1. Au₄InAs in F4̄3m, #216: PBE volume 20.3 Å³ per atom
2. Cd₂HgS₃ in P3m1, #156, under biaxial strain of -1% in the (0001) plane: PBE hole mass (harmonic mean over directions) 0.153 m_e, energy relative to the unstrained cell 1.818 meV/atom, mean in-plane stress, positive in tension -0.953 GPa
3. WMoSe₂Te₂ in P6̄m2, #187, under biaxial strain of +2.4% in the (0001) plane: r²SCAN+rVV10 (remark: doubtful: the gap is so narrow that the bands may be inverted) mean electron effective mass 0.63 electron masses
4. AuCu3-type ThSn3 in Pm-3m: PBEsol (remark: without LO-TO splitting) highest zone-center phonon frequency 142 cm⁻¹
5. Cs₂PbSnCl₆ in P4/mmm, #123: vdW-DF-cx calculated band gap 1.42 eV
6. Nb₅B₆ in Cmmm, #65: r²SCAN density 7.396 g/cm³, mean distance to the nearest neighbour 2.099 Å, lattice constant a 3.155 Å, lattice constant b 22.80 Å, lattice constant c 3.305 Å, mean distance from the Nb site to its first shell of neighbours 2.440 Å
7. Mg₂CdZnO₄ in P3m1, #156, ordered P3m1 structure with 10% unlike-atom pairs: HSE06 (remark: doubtful: it includes the strain energy of another functional's geometry) energy relative to the P3m1 order with 20% unlike pairs 4.972 meV/atom
8. rock salt strontium sulfide: r²SCAN volume 27.6 Å³ per atom [expt.: volume 27.14 Å³/atom (diffraction)]